Computed values

In experiments on Fe3Al2Si4 (Cmcm), a = 3.669, b = 12.385, c = 10.147 Å (293 K, diffraction, on the paper's own axes). PBEsol gives orthorhombic Fe$_3$Al$_2$Si$_4$ [Cmcm] a cell length a of 3.628 Å, a lattice parameter b of 12.112 Å and a c-axis length of 9.980 Å. Experiment gives Pb3Bi2S6 (Cmcm) a = 4.09, b = 13.58, c = 20.51 Å (diffraction, on the paper's own axes). r²SCAN+D4 predicts that lillianite (Pb$_3$Bi$_2$S$_6$) has a cell length a of 4.097 Å, a lattice parameter b of 13.454 Å and a c-axis length of 20.753 Å. In experiments on LuIr (Pm-3m), a = 3.33 Å (CsCl type). PBEsol gives B2 LuIr [Pm$\bar{3}$m] a cell length a of 3.315 Å. Experimentally, Ba3V2O8 (R-3m) has a = 5.762, c = 21.29 Å (Sr3(PO4)2 type, single crystal, X-ray diffraction). rev-vdW-DF2 gives rhombohedral Ba$_3$V$_2$O$_8$ [R$\bar{3}$m] a cell length a of 5.776 Å and a c-axis length of 21.333 Å.